DFT results

ZrTi2Co3P3 (space group Ima2) by GGA-PBE => largest spin moment on one atom 0.000 μB
LiCrSi$_{2}$O$_{6}$ pyroxene (space group C2/c) by PBE+U => largest spin moment on one atom 2.930 μB; vs experimental value: LiCrSi2O6 (P21/c): ordered moment = 2.06 μB (for Cr, by neutron diffraction)